Zn3Mg2STe4 (Cm); HSE06@PBE; calculated band gap E_g: 2.3 eV
CuPt-ordered InP0.5As0.5 (R3m), +1.5% biaxial strain in the (0001) plane; PBE (remark: doubtful: the gap is so narrow that the bands may be crossed or inverted); calculated band gap E_g: 0.0 eV
L12 SnPt3 (Pm-3m); revPBE; calculated band gap E_g: 0.0 eV
NiAs-type chromium(II) telluride; HSEsol; calculated band gap E_g: 0.0 eV; vs experiment: band gap 0 eV (B8_1 (NiAs type), metallic, no gap)
3R-MoSSe (R3m); LDA; calculated band gap E_g: 0.6 eV; vs experiment: MoSSe (P3m1): optical gap 1.78 eV (film, 1 layer, 0 K, photoluminescence of the neutral exciton)
Sc2InGaO6 (P-6m2); PBEsol0; calculated band gap E_g: 4.6 eV
SnCuAg (I4/mmm), +1% uniaxial strain along [110]; PBE; calculated band gap E_g: 0.0 eV
Au6Cs4S5 (P31m), +1.5% uniaxial strain along [0001]; HSE06@PBE; calculated band gap E_g: 3.1 eV
HfSiC2 (R3m), +1% biaxial strain in the (0001) plane; rev-vdW-DF2; calculated band gap E_g: 1.3 eV
Hf3TiN4 (R-3m), +3% biaxial strain in the (0001) plane; PBE; calculated band gap E_g: 0.0 eV
B11 AgZr (P4/nmm); r2SCAN+rVV10; calculated band gap E_g: 0.0 eV
aluminium antimonate (P3_121); HSE06; calculated band gap E_g: 4.4 eV
GaB3As2Sb2 (P3m1); PBE+D3(BJ); calculated band gap E_g: 0.0 eV
InGaO3 (R-3); HSE06@PBE; calculated band gap E_g: 3.3 eV; vs experiment: InGaO3 (β-Ga2O3 type, C2/m): band gap 3.3 eV (approximate)
B2 RuTi, -0.8% biaxial strain in the (001) plane; PBEsol; calculated band gap E_g: 0.0 eV; vs experiment: unstrained RuTi (B2, Pm-3m): band gap 0 eV (a metal, no gap)
Ni2PdPtSi4 (Pm), +2.4% biaxial strain in the (100) plane, other dimensions held; PBE; calculated band gap E_g: 0.0 eV
Si3Ge3N8 (Pm); HSE06@PBE; calculated band gap E_g: 4.6 eV
AgY (Cmcm), on the lattice of CaAg; PBEsol; calculated band gap E_g: 0.0 eV; vs experiment: unstrained AgY (B2 (CsCl type), Pm-3m): band gap 0 eV (a metal, no gap)
V2Se8I (I422), +1.5% uniaxial strain along [110]; r2SCAN (remark: doubtful: the gap is so narrow that the bands may be crossed or inverted); calculated band gap E_g: 0.1 eV
W3Fe5 (Im-3m), on the lattice of Mo5W3; PBE; calculated band gap E_g: 0.0 eV
La2ZnP2Te (P-6m2); r2SCAN+D3(BJ); calculated band gap E_g: 1.5 eV
ordered Ge2.5Si0.5N4 (I-4); PBE; calculated band gap E_g: 2.1 eV
NbAg3Se4 (P-43m); revPBE; calculated band gap E_g: 1.5 eV
TaNb3Se8 (P2/m), +1.5% biaxial strain in the (100) plane; MS2; calculated band gap E_g: 0.0 eV
ReWS2Se2 (P-3m1); HSE06; calculated band gap E_g: 0.0 eV
thorium monosilicide (P6_3/mmc), +1.5% uniaxial strain along [0001]; PBEsol; calculated band gap E_g: 0.0 eV
Al2GaBN4 (Aem2); PBE0@PBE; calculated band gap E_g: 4.9 eV
ordered Sn3P0.5As1.5 (R-3m), at 0.5 GPa; LDA; calculated band gap E_g: 0.0 eV
barium tin tetrafluoride (P4/nmm); rev-vdW-DF2; calculated band gap E_g: 3.6 eV
corundum-type In2O3 (R-3c), +4.5% shear strain between [1-100] and [0001]; r2SCAN+D3(BJ); calculated band gap E_g: 1.8 eV; vs experiment: unstrained In2O3 (corundum type, R-3c): band gap 3.0 eV (approximate)
paraelectric lithium metaniobate (R-3c), +3% uniaxial strain along [1-100], other dimensions held; HSE06@PBE; calculated band gap E_g: 4.4 eV; vs experiment: unstrained LiNbO3 (trigonal, R3c): band gap 4.2 eV (single crystal)
WMoSeTe3 (P3m1), -1.5% biaxial strain in the (0001) plane; GLLB-SC; calculated band gap E_g: 1.0 eV